Calculated properties

According to PBEsol, intermetallic ScCu2Al3 [P6/mmm] has an elastic constant C33 of 235.6 GPa, an elastic constant C44 of 82.73 GPa and a Poisson's ratio (Hill average) of 0.214.

At the PBEsol level, intermetallic Cu7Zn2 [P-62m] shows an elastic constant C33 of 262.6 GPa, an elastic constant C44 of 25.95 GPa, a Poisson's ratio (Hill average) of 0.360, a longitudinal speed of sound in a polycrystal of 4.874 km/s, a transverse speed of sound in a polycrystal of 2.278 km/s and an elastic Debye temperature of 335.3 K.

According to r²SCAN, TiIrGe (titanium iridium germanide) [P-6m2] has an elastic constant C33 of 356.9 GPa, an elastic constant C44 of 64.31 GPa, a Poisson's ratio (Hill average) of 0.321, a longitudinal speed of sound in a polycrystal of 5.278 km/s, a transverse speed of sound in a polycrystal of 2.710 km/s and an elastic Debye temperature of 366.7 K. In the lab, TiIrGe (Pnma) shows a Debye temperature of 399 K (polycrystal, calorimetric, T^3 term of low-temperature specific heat).

At the r²SCAN level, Zr6GaSb2 (zirconium gallium antimonide) [P-62m] shows an elastic constant C33 of 157.7 GPa, an elastic constant C44 of 71.59 GPa, a Poisson's ratio (Hill average) of 0.274, a longitudinal speed of sound in a polycrystal of 5.276 km/s, a transverse speed of sound in a polycrystal of 2.944 km/s and an elastic Debye temperature of 348.0 K.

According to HSE06, Mg2Al3B10 (magnesium aluminum boride) [P6/mmm] has an elastic constant C33 of 433.2 GPa, an elastic constant C44 of 38.85 GPa and a Poisson's ratio (Hill average) of 0.225.

According to PBEsol, intermetallic La2Ag3CuAl4 [P-4m2] has an elastic constant C33 of 105.2 GPa, an elastic constant C44 of 34.08 GPa and a Poisson's ratio (Hill average) of 0.349.

According to PBEsol, BeCdSn2P4 [I-4] has an elastic constant C33 of 109.8 GPa, an elastic constant C44 of 50.37 GPa, a Poisson's ratio (Hill average) of 0.271, a longitudinal speed of sound in a polycrystal of 5.213 km/s, a transverse speed of sound in a polycrystal of 2.922 km/s and an elastic Debye temperature of 344.7 K.

At the PBEsol level, TiMoC (titanium molybdenum carbide) [I41md] shows an elastic constant C33 of 290.2 GPa, an elastic constant C44 of 98.66 GPa, a Poisson's ratio (Hill average) of 0.325, a longitudinal speed of sound in a polycrystal of 6.851 km/s, a transverse speed of sound in a polycrystal of 3.489 km/s and an elastic Debye temperature of 500.0 K.